First-principles data

Formula & Space group & Case & expt. & Functional & Remark & Result \\
\hline
LiZnP & F-43m & - & band gap = 2.04 eV (optical measurement at room temperature) & an optimally tuned hybrid with spin-orbit coupling & - & calculated band-gap energy 2.0 eV \\
Y$_{2}$TiO$_{5}$ & Cmc2$_{1}$, no. 36 & - & - & HSE06 & - & calculated minimum direct energy gap 5.13 eV; calculated electronic band gap E$_{g}$ with SOC included 5.08 eV \\
Gd$_{7}$Pt$_{2}$Te$_{2}$ & Imm2, no. 44 & - & - & r2SCAN+rVV10 & the magnetic order is undecided & net spin moment 0.0 Bohr magnetons per atom \\
Mn$_{2}$CoSn$_{3}$ & Cmmm, no. 65 & - & - & r2SCAN & - & volumetric mass density 7.48 g/cm^3; ΔE vs. competing phases 79 meV/atom; E$_{coh}$ per atom 3.50 eV per atom; density of states at the Fermi energy 0.58 per eV per atom \\
InSnBr$_{3}$(11$\bar{2}$0) surface & R3c, no. 161 & - & - & r2SCAN+rVV10 & - & CO adsorption energy E$_{ads}$ from the exchange-correlation functional used in this trial -0.184 eV; bond length of adsorbed CO 1.125 angstrom \\
ordered MgSe$_{0.5}$S$_{0.5}$ & P$\bar{4}$m2, no. 115 & Ni interstitial (Ni$_\text{i}$) & - & the study of a defect (r2SCAN, against HSE06's band edges) & - & energy of formation of the defect with the Fermi energy at the gap centre, in the growth limit that favours it 1.51 eV; interstitial E$_{f}$ at E$_{F}$ = E$_{g}$/2 (elemental chemical potential) 1.51 eV \\
AlSiTe$_{3}$ & P$\bar{3}$1m, no. 162 & - & - & r2SCAN+rVV10 & - & E$_{f}$ -0.3 eV per atom \\
Pd5AlP & P4/mmm & (112) surface & - & RPBE & - & O adsorption energy (RPBE) 0.42 eV \\
Y3Cu4Si4 & Immm & - & - & r2SCAN & - & E$_{f}$ -0.7 eV per atom \\
Sc$_{3}$AsS(101) surface & Pnma, no. 62 & - & - & r2SCAN & on (101), O nearest to Sc, H to As & activation barrier E$_{a}$ for H$_{2}$O(ads) dissociation calculated with the r2SCAN functional 0.15 eV; energy of the H$_{2}$O dissociation transition state with the r2SCAN functional -0.936 eV \\
K$_{4}$Bi$_{2}$O$_{5}$(01$\bar{1}$) surface & P$\bar{1}$, no. 2 & - & - & band alignment in G0W0 (on r2SCAN's bands) & - & quasiparticle ionisation energy (IE) from G_0W_0 5.03 eV; depth of the G0W0 quasiparticle conduction band edge below the vacuum level 0.48 eV; CBM energy above the H⁺/H₂ redox level at pH 7 (G₀W₀) 3.55 eV; depth of the G₀W₀ valence band maximum below the water oxidation level at pH 7 -0.22 eV; limiting driving force for water splitting at pH 7 on the most stable surface (G0W0) -0.22 eV \\
Ba$_{24}$Hf$_{5}$VO$_{36}$ & P$\bar{1}$, no. 2 & - & - & r2SCAN & - & volumetric mass density 6.68 g/cm^3; ΔE vs. competing phases 62 meV/atom; E$_{coh}$ per atom 5.92 eV per atom \\
LuNiRu & Imma, no. 74 & - & - & r2SCAN & - & net spin moment 0.0 Bohr magnetons per atom \\
FeVTe$_{2}$ & P2$_{1}$/c, no. 14 & - & - & r2SCAN+rVV10 & the magnetic order is undecided & net spin moment 0.0 Bohr magnetons per atom \\
V2O5 & Pnma & - & V2O5 (Pmmn): formation enthalpy = -370.6 kcal/mol, or -2.296 eV/atom (298.15 K) & r2SCAN+rVV10 & - & E$_{f}$ -2.5 eV per atom \\
Ag$_{16}$Sn$_{7}$WTe$_{8}$S$_{16}$ & Fmm2, no. 42 & - & - & r2SCANh & - & net spin moment 0.0 Bohr magnetons per atom \\
BaMg$_{6}$Zn$_{2}$ & P4/mmm, no. 123 & - & - & r2SCAN & - & net spin moment 0.0 Bohr magnetons per atom \\
OsPdAl$_{2}$(102) surface & P4/mmm, no. 123 & - & - & r2SCAN & - & surface energy σ 2.1 J/m² \\
ordered Mg$_{0.8}$Zn$_{0.2}$Se & Cmc2$_{1}$, no. 36 & neutral vacancy on the Zn sublattice (V$_\text{Zn}$) & - & r2SCAN & - & vacancy-induced change in total magnetic moment 0.00 Bohr magnetons \\
alpha-MgPd$_{3}$ & - & - & - & r2SCAN & - & bulk modulus K 144 GPa \\
GdTiO3 & Pnma & (100) surface & - & r2SCAN & - & H adsorption energy (r2SCAN) -0.902 eV \\
AlGeSe$_{3}$ & R$\bar{3}$, no. 148 & - & - & r2SCAN+rVV10 & - & E$_{f}$ -0.6 eV per atom \\
Ca(AsF$_{6}$)$_{2}$(001) surface & P$\bar{4}$m2, no. 115 & - & - & r2SCAN+D3 & - & IE (semilocal DFT) 10.96 eV; E$_{vac}$ − E$_{CBM}$ (semilocal DFT) 4.55 eV \\
ordered CuIn$_{0.5}$Al$_{0.5}$Se$_{2}$ & I$\bar{4}$, no. 82 & - & - & a search for surface states (r2SCAN) & may differ on a face or cut of like energy & calculated extent of unoccupied surface states into the band gap 0.00 eV; calculated intrusion of filled surface bands into the bulk gap 0.00 eV; calculated portion of the bandgap spanned by surface states 0.00 eV \\
HgInAlTe4 & I-4 & - & - & r2SCAN+rVV10 & - & E$_{f}$ -0.4 eV per atom \\
SrBi$_{2}$O$_{4}$ & C2/m, no. 12 & - & - & HSE06+D3 & - & calculated band-gap energy 3.7 eV \\
HfZr4N & C2/c & (301) surface & - & r2SCAN & - & work function φ 3.1 eV \\
ZnIn$_{2}$SiN$_{4}$(101) surface & I$\bar{4}$2m, no. 121 & - & - & r2SCAN & - & surface energy σ 2.0 J/m² \\
Ni2Si3 & P63/mmc & - & - & r2SCAN & - & volume 13 A^3/atom \\
Ta$_{6}$MoFe & I4/mmm, no. 139 & - & - & r2SCAN & - & volumetric mass density 15.29 g/cm^3; ΔE vs. competing phases 37 meV/atom; E$_{coh}$ per atom 7.31 eV per atom; density of states at the Fermi energy 0.69 per eV per atom \\
ordered Hg$_{0.75}$Cd$_{0.25}$Se(120) surface & Pmn2$_{1}$, no. 31 & - & - & r2SCAN+rVV10 & - & surface energy σ 0.3 J/m² \\
Mn3Pd7 & Cmmm & - & - & r2SCAN & the magnetic order is undecided & net spin moment 0.5 Bohr magnetons per atom \\